Calculated properties

| Formula | Space group | System | observed | Method | Result |
|---|---|---|---|---|---|
| monoclinic Sr₂FeSnO₆ | P2₁/c | - | - | r2SCAN+U | magnetization M 0.40 μB/atom |
| NaBiS2 | R-3m | - | NaBiS2 (alloy, Fm-3m): band gap = 1.4 eV (nanostructure, optical absorption) | HSE06+D3 | calculated smallest direct band-gap energy E$_g$,dir 2.21 eV; crystal density 5.48 g/cm^3; energy above the convex hull of competing phases -85 meV per atom |
| B$_2$SeS$_2$ | P2$_1$/m, no. 11 | - | - | r2SCAN+rVV10 | calculated electronic band gap 1.88 eV |
| AgTiF6 | C2 | - | - | r2SCAN+U | calculated smallest direct band-gap energy E$_g$,dir 0.62 eV |
| monoclinic La₂CrRuO₆ | P2₁/c | - | - | r2SCAN | max. atomic moment 2.36 μB; saturation magnetic polarisation J$_s$ 0.00 T; energy change from FM to the most stable non-FM ordering -2 meV per magnetic atom |
| KMn$_3$O$_6$ | Cmcm, no. 63 | - | - | PBE | max. atomic moment 2.24 μB; saturation magnetic polarisation J$_s$ 0.68 T; magnitude of the spin polarization at the Fermi level 100 %; energy change from FM to the most stable non-FM ordering 0.0 meV per magnetic atom |
| BaSrBe4As4 | P4/mmm | - | - | r2SCAN | formation energy -0.76 eV/atom |
| Ba$_3$CaSi$_2$O$_8$ | P$\bar{3}$m1, no. 164 | - | - | r2SCAN | magnetization M 0.00 μB/atom |
| RaSr2Bi2 | C2/c | - | - | r2SCAN+rVV10 | magnetization M 0.00 μB/atom |
| Pm$_2$Ac$_3$AsS$_3$ | P3m1, no. 156 | - | - | r2SCAN+rVV10 | crystal density 7.18 g/cm^3; energy above the convex hull of competing phases 38 meV per atom; DOS at E$_F$ 0.44 per eV per atom |
| cubic perovskite potassium nickel trifluoride | Pm$\bar{3}$m, no. 221 | - | ordered moment = 2.2 μB (perovskite, for Ni) | PBE | max. atomic moment 1.56 μB; saturation magnetic polarisation J$_s$ 0.00 T; energy change from FM to the most stable non-FM ordering -187 meV per magnetic atom |
| YCo$_4$Cu | P$\bar{6}$m2, no. 187 | double counting: fixed, kelvin: 600 | - | PBEsol+DMFT at 600 K with a fixed double counting | share of the density of states projected onto magnetic ions at the poorer gap edge in dynamical mean-field theory (0 if there is no gap or a wide band sets it) 0.0 % |